[DFT (r2SCAN)] tetragonal LiBaHSe in P4/nmm: ΔHf = -1.4 eV per atom
[DFT-PBEsol] tetragonal Ba₂Ge₃AsF₂ in P4mm: magnetic moment = 0.0 Bohr magnetons per atom
[a learned potential, quasi-harmonic to first order, on a structure that the potential relaxed and DFT didn't] orthorhombic ZnV₂O₆ in Pbcn: coefficient of linear thermal expansion parallel to c at 300 K (machine learning force field) = 5.1 ppm/°C
[phonons alone in PBEsol, at 300 K] tetragonal Ni₂Zn₃ in I4/mmm: electron mean free path λ (300 K) = 18.8 nm
[r2SCAN+rVV10] Y2SbO2 in I4/mmm: middle principal plasma frequency normalised by the highest = 1
[DFT (r2SCAN)] LiSi8 in Pmm2: density ρ = 2.32 g cm⁻³, cohesive energy of the solid = 4.27 eV per atom, electronic density of states at the Fermi level N(EF) = 0.308 per eV per atom
[hybrid DFT (HSE06)] cubic MgO₂: calculated Eg (direct) = 6.51 eV; vs experiment: MgO2 (Pa-3): optical gap = 4.41 eV (nanostructure, UV-Vis absorption)
[DFT-PBEsol] CaTc2Si2 in I4/mmm: phonon contribution to the resistivity at T = 300 K along the best-conducting axis = 52.61 μΩ·cm, ratio of the resistivity along the least conductive direction to that along the most conductive = 8.84, ρph(77 K) from Ziman's resistivity formula = 15.03 μΩ·cm, temperature coefficient of resistivity (TCR) due to electron-phonon scattering at 300 K = 0.35 % per K, Drude transport lifetime τtr at T = 300 K = 3.8 fs, DFT-PBEsol intraband plasma frequency = 4.16 eV
[a calculation of effective masses (r2SCAN on HSE06's structure, without spin-orbit coupling)] rhombohedral BiCuS₂ in R3̄m: average effective mass of holes = 0.339 mₑ, electron effective mass for density of states calculations = 0.736 mₑ, minimum directional electron effective mass = 0.25 mₑ, heaviest principal electron mass = 0.29 mₑ, CB to CB+1 separation ΔE at the CBM k-point = 2.74 eV, hole density-of-states effective mass = 1.768 mₑ
[r2SCAN, averaged at 300 K] monoclinic LiPSe₂ in Cc: average effective mass of holes = 0.82 mₑ
[DFT (r2SCAN)] tetragonal LiSc₂O₃ in I4₁/amd: transparency bandwidth above the lowest plasmon energy = 3.15 eV, spectral bandwidth of optical hyperbolicity = 0.00 eV, CIE 1976 a,b chroma = 71, CIE L* = 72, colour coordinate a* = 5, b* (yellowness/blueness) = 71
[r2SCAN+D4] orthorhombic PSeCl₉ in Ima2: calculated Kane energy at the minimum direct band gap = 1.06 eV
[DFT (r2SCAN)] tetragonal LaSbO in P4/nmm: magnetic moment = 0.0 Bohr magnetons per atom
[DFT (r2SCAN)] tetragonal Pt₄CuGaGe in P4/mmm: ΔHf = -0.5 eV per atom
[DFT (r2SCAN)] Na2TiSi4O11 in I4: magnetic moment = 0.0 Bohr magnetons per atom
[r2SCAN, of the electrons alone, at long wavelengths] triclinic Zr₁₁TiO₂₄ in P1: RI = 2.264, optical anisotropy Δn = 0.083
[r2SCAN+D4] α-BiBr: electron effective mass for density of states calculations = 0.61 mₑ, smallest splitting between the lowest and next conduction bands near the conduction band minimum = 0.00 eV, minimum directional electron effective mass = 0.13 mₑ, heaviest principal electron mass = 4.31 mₑ, CB to CB+1 separation ΔE at the CBM k-point = 0.04 eV, hole density-of-states effective mass = 0.57 mₑ
[DFT (r2SCAN)] tetragonal Sc₂TcH₂ in I4/mmm: magnetic moment = 0.0 Bohr magnetons per atom
[DFT (r2SCAN)] cubic Cs₂TlAlF₆ in Fm3̄m: ΔHf = -3.2 eV per atom
[phonons alone in PBEsol, at 300 K] MgOsSi in P4/nmm: electron mean free path λ (300 K) = 9.4 nm
[r2SCAN+rVV10] SnCl3 in C2: atomic volume = 29 A^3/atom
[hybrid DFT (HSE06)] tetragonal Li₂MgSiS₄ in I4̄2m: calculated E_gap = 4.3 eV
[DD-r2SCANH with spin-orbit coupling] rhombohedral CaInF₃ in R3m: difference between the lowest direct and fundamental band gaps (E_dir − Eg) in DD-r2SCANH = 0.46 eV
[DFT (r2SCAN)] trigonal NaZnGaN₂ in P3m1, temperature: 300: thermal-conductivity-weighted median phonon mean free path at 300 K from r2SCAN BTE calculations = 12.6 nm
[DFT (r2SCAN)] rhombohedral LiSr₃TaO₆ in R3̄c: low-frequency dielectric constant = 21
[a fit to the RPA's screening (on r2SCAN's bands)] cubic Tl₂SnCl₆ in Fm3̄m: inverse screening radius = 1.26 Å⁻¹
[DFT (r2SCAN)] tetragonal Hf₂TiIn₄ in P4/mbm: ΔHf = -0.1 eV per atom
[an independent-particle absorption spectrum (r2SCAN+rVV10, shifted to HSE06's gap)] CuSe3Br in Pmna: double refraction for 589 nm light = 0.712, index of refraction at 589 nm = 3.07, calculated absorption onset relative to the band gap = 0.53 eV
[r2SCAN+rVV10] orthorhombic Cs₂ZnTiSe₄ in C222: ΔHf = -1.3 eV per atom
[DFT (r2SCAN)] Ca3Ni7B2 in R-3m: magnetic moment = 0.0 Bohr magnetons per atom
[optB86b-vdW] tetragonal CaYSe₄ in P4mm: density ρ = 5.33 g cm⁻³, decomposition energy (negative if stable) = 66 meV per atom, electronic density of states at the Fermi level N(EF) = 0.38 per eV per atom
[DFT (r2SCAN)] TiP2 in P4/nmm: atomic volume = 14 A^3/atom